{"compound": "Mg2SiO4", "space_group": "P-3m1", "expt.": "Mg2SiO4 (Pnma): bulk modulus 127 GPa, volume 10.34 Å³/atom (diffraction)", "method": "AFQMC on the volume (with the RPA's size correction)", "AFQMC bulk modulus [GPa]": 120.6, "volume from auxiliary-field quantum Monte Carlo [Å³/atom]": 10.49, "relative change in cell volume on going from DFT to auxiliary-field QMC [%]": 0.7}
{"compound": "ZnBeO2", "space_group": "I-42d", "method": "AFQMC on the volume (with the RPA's size correction)", "AFQMC bulk modulus [GPa]": 158, "volume from auxiliary-field quantum Monte Carlo [Å³/atom]": 9.07, "relative change in cell volume on going from DFT to auxiliary-field QMC [%]": 1.2}
{"compound": "Ruddlesden-Popper Ba2ZrO4", "expt.": "volume 17.16 Å³/atom (diffraction)", "method": "AFQMC on the volume (with the RPA's size correction)", "AFQMC bulk modulus [GPa]": 111.9, "volume from auxiliary-field quantum Monte Carlo [Å³/atom]": 16.84, "relative change in cell volume on going from DFT to auxiliary-field QMC [%]": -0.6}
{"compound": "CaAs2O6", "space_group": "P-31m", "method": "AFQMC on the volume (with the RPA's size correction)", "AFQMC bulk modulus [GPa]": 124.4, "volume from auxiliary-field quantum Monte Carlo [Å³/atom]": 11.40, "relative change in cell volume on going from DFT to auxiliary-field QMC [%]": -0.8}
{"compound": "MgAl2SiN4", "space_group": "I-42m", "method": "AFQMC on the volume (with the RPA's size correction)", "AFQMC bulk modulus [GPa]": 194.7, "volume from auxiliary-field quantum Monte Carlo [Å³/atom]": 10.58, "relative change in cell volume on going from DFT to auxiliary-field QMC [%]": 0.9}
{"compound": "BaSrYBiO6", "space_group": "F-43m", "method": "AFQMC on the volume (with the RPA's size correction)", "AFQMC bulk modulus [GPa]": 138.2, "volume from auxiliary-field quantum Monte Carlo [Å³/atom]": 15.45, "relative change in cell volume on going from DFT to auxiliary-field QMC [%]": -1.1}
{"compound": "LiGeBO4", "space_group": "I-4", "expt.": "volume 9.99 Å³/atom (diffraction)", "method": "AFQMC on the volume (with the RPA's size correction)", "AFQMC bulk modulus [GPa]": 92.1, "volume from auxiliary-field quantum Monte Carlo [Å³/atom]": 10.00, "relative change in cell volume on going from DFT to auxiliary-field QMC [%]": 0.2}
{"compound": "defect chalcopyrite ZnGa2Se4", "space_group": "I-4", "expt.": "ZnGa2Se4 (defect stannite, I-42m): bulk modulus 47 GPa (powder, 300 K, high-pressure X-ray diffraction)", "method": "AFQMC on the volume (with the RPA's size correction)", "AFQMC bulk modulus [GPa]": 47.6, "volume from auxiliary-field quantum Monte Carlo [Å³/atom]": 23.68, "relative change in cell volume on going from DFT to auxiliary-field QMC [%]": -2.2}
{"compound": "Cs2LiAlF6", "space_group": "P-3m1", "method": "AFQMC on the volume (with the RPA's size correction and r²SCAN's curve)", "AFQMC bulk modulus [GPa]": 29, "volume from auxiliary-field quantum Monte Carlo [Å³/atom]": 16.24}
{"compound": "ZnZrF6", "space_group": "Fm-3m", "method": "AFQMC on the volume (with the RPA's size correction)", "AFQMC bulk modulus [GPa]": 93.7, "volume from auxiliary-field quantum Monte Carlo [Å³/atom]": 16.23, "relative change in cell volume on going from DFT to auxiliary-field QMC [%]": -0.6}
{"compound": "Mg2TeO5", "space_group": "C2/c", "method": "AFQMC on the volume (with the RPA's size correction)", "AFQMC bulk modulus [GPa]": 140.1, "volume from auxiliary-field quantum Monte Carlo [Å³/atom]": 11.05, "relative change in cell volume on going from DFT to auxiliary-field QMC [%]": -0.3}
{"compound": "LiZnPS4", "space_group": "I-4", "expt.": "volume 20.96 Å³/atom (diffraction)", "method": "AFQMC on the volume (with the RPA's size correction)", "AFQMC bulk modulus [GPa]": 34.3, "volume from auxiliary-field quantum Monte Carlo [Å³/atom]": 20.98, "relative change in cell volume on going from DFT to auxiliary-field QMC [%]": -1.7}